First-principles data

Compound; Symmetry; System; Method; Remark; Result; measured
orthorhombic HfBa2Te2Se2; Pbam, no. 55; -; r²SCAN+rVV10; -; calculated band gap 1.03 eV; -
Sc9Mg3O2; P-3m1; (01-11) surface; r2SCAN; -; work function 3.45 eV; -
CaPr2YZn2; P4mm; -; r2SCAN; -; formation energy -0.20 eV per atom; -
rhombohedral Al7Ga5O16(01-12) slab; R3m, no. 160; -; r2SCAN; may be polar; surface energy 1.40 J/m²; -
monoclinic BiDy2PrCs4S8; C2/m, no. 12; -; r2SCAN; -; "density 5.03 g/cm³; energy above competing phases 4 meV/atom"; -
LiAl2PS2; Pnnm; (100) surface; r2SCAN; -; ionization potential 5.46 eV; -
LiCa4GaAs4; Cm; -; r2SCAN; -; "shear modulus 30 GPa; Young's modulus 74 GPa"; -
cubic VNi7O8; Fm-3m, no. 225; -; r²SCAN+U; -; volume 9.3 Å³ per atom; -
tetragonal In2Cu2Pd5; P42/mnm, no. 136; -; r2SCAN; -; net magnetic moment 0.00 μB per atom; -
tetragonal ZrBiYPbO6; P4bm, no. 100; -; HSE06 with spin-orbit coupling; -; "band gap with spin-orbit coupling in HSE06 2.50 eV; spin splitting at the valence edge in HSE06 16 meV; spin splitting at the conduction edge in HSE06 222 meV; linear coefficient of the conduction edge's spin splitting in HSE06 1.33 eV Å; share of Rashba's pattern in the conduction edge's spins in HSE06 100 %; share of the conduction edge's spins on one axis in HSE06 50 %"; -
hexagonal PbCsAs; P63mc, no. 186; -; AMSET without the carriers' screening of phonons (r²SCAN's bands fitted to HSE06's, with spin-orbit coupling); -; mobility with 10¹⁹ holes per cm³ at 600 K by AMSET 48 cm²/(V s); -
MgTe; F-43m; -; r2SCAN; -; formation energy -1.06 eV per atom; MgTe (P63mc): formation enthalpy -1.08 eV/atom (powder, tabulated experimental enthalpy)